Benchmark for KMnGa2(PO4)3·2H2O (C2/c)

Volume. Calculations give 11.6 Å³/atom with r²SCAN+U. Measurements give 11.63 Å³/atom (298 K, diffraction).